First-principles data

rhombohedral Mg2In3GaO8 in R-3m, rhombohedral, (11-20) biaxial strain, ε = -3.6% / r²SCAN / average volume per atom: 11.7 Å³ per atom
rhombohedral zirconium ditelluride (ZrTe2) in R-3m, rhombohedral, external pressure of 1.5 GPa / r²SCAN+D3(BJ)-ATM+SOC / average volume per atom: 30.5 Å³ per atom
tetragonal Sc3S4 in I4/mmm, tetragonal / r²SCAN / average volume per atom: 19.7 Å³ per atom
rhombohedral ordered GaP0.6Sb0.4 in R3m, rhombohedral / r²SCAN / average volume per atom: 23.5 Å³ per atom
cubic copper thiophosphate (Cu3PS4) in P-43m, cubic / r²SCAN / average volume per atom: 17.2 Å³ per atom; vs experimental value: Cu3PS4 (Pmn21): volume 17.52 Å³/atom (diffraction)
Sb2BiPTe2Se4 in Cm / SCAN+rVV10 / average volume per atom: 28.8 Å³ per atom
AuCu4 in I4/m / PET-OMAD-S (machine-learned potential) / average volume per atom: 12.5 Å³ per atom
cubic Be4Te3O in P-43m, cubic / GFN1-xTB (tight binding) / average volume per atom: 18.0 Å³ per atom
hexagonal AlB2N3 in P6_3mc, hexagonal, external pressure of 12 GPa / PBEsol / average volume per atom: 7.1 Å³ per atom
α-quartz silicon dioxide in P3_221, trigonal, external pressure of 3 GPa / BKS (force field) / average volume per atom: 11.9 Å³ per atom; vs experimental value: SiO2 (P3121) at ambient pressure: volume 12.56 Å³/atom (diffraction)
tetragonal Ru2Rh4In5Ga in I4mm, tetragonal / HSE06 / average volume per atom: 15.8 Å³ per atom
tetragonal BaCuSnGe2 in I4mm, tetragonal / PBEsol / average volume per atom: 22.4 Å³ per atom